tetragonal CuMgS2 (P-4m2) by PET-OMat-S (machine-learned potential) (remark: without LO-TO splitting) → highest Γ-point phonon frequency 336 cm⁻¹
B1 LaS by DFT (LDA) (remark: without LO-TO splitting) → highest Γ-point phonon frequency 276 cm⁻¹
BaTe2 (I4/mcm), +2% biaxial strain in the (001) plane, other dimensions held by DFT (PBE) (remark: without LO-TO splitting) → highest Γ-point phonon frequency 164 cm⁻¹
antifluorite Mg2Ge (Fm-3m) by DFT (PBEsol) (remark: without LO-TO splitting) → highest Γ-point phonon frequency 251 cm⁻¹
trigonal BaSi2 (P-3m1) by DFT (PBEsol) (remark: without LO-TO splitting) → highest Γ-point phonon frequency 414 cm⁻¹ [measured: BaSi2 (orthorhombic, Pnma): highest zone-centre phonon = 486 cm⁻¹ (film, Raman microscopy)]
rhombohedral BaSr2TiCrO8 (R3m) by PET-OMAD-S (machine-learned potential) (remark: without LO-TO splitting) → highest Γ-point phonon frequency 955 cm⁻¹
rhombohedral GeSi4C4Sn (R3m) by SevenNet-0 (machine-learned potential) (remark: without LO-TO splitting) → highest Γ-point phonon frequency 821 cm⁻¹
tetragonal InGa3Al2N6 (P-4m2), under biaxial strain of -2.25% in the (110) plane, other dimensions fixed by PET-OMat-S (machine-learned potential) (remark: without LO-TO splitting) → highest Γ-point phonon frequency 788 cm⁻¹